Ti3O5 (Cmcm): theory against experiment

Volume: calculated: PET-OMat-S (machine-learned potential) 11.8 Å³/atom; DFT (LDA) 10.99 Å³/atom; MACE-MPA-0 (machine-learned potential) 11.69 Å³/atom; r2SCAN+U 11.7 Å³/atom; DFT-HSE06 11.54 Å³/atom; DFT-r2SCAN 11.54 Å³/atom; SevenNet-0 (machine-learned potential) 11.77 Å³/atom; DFT-PBEsol 11.34 Å³/atom | expt.: 10.77 Å³/atom (diffraction)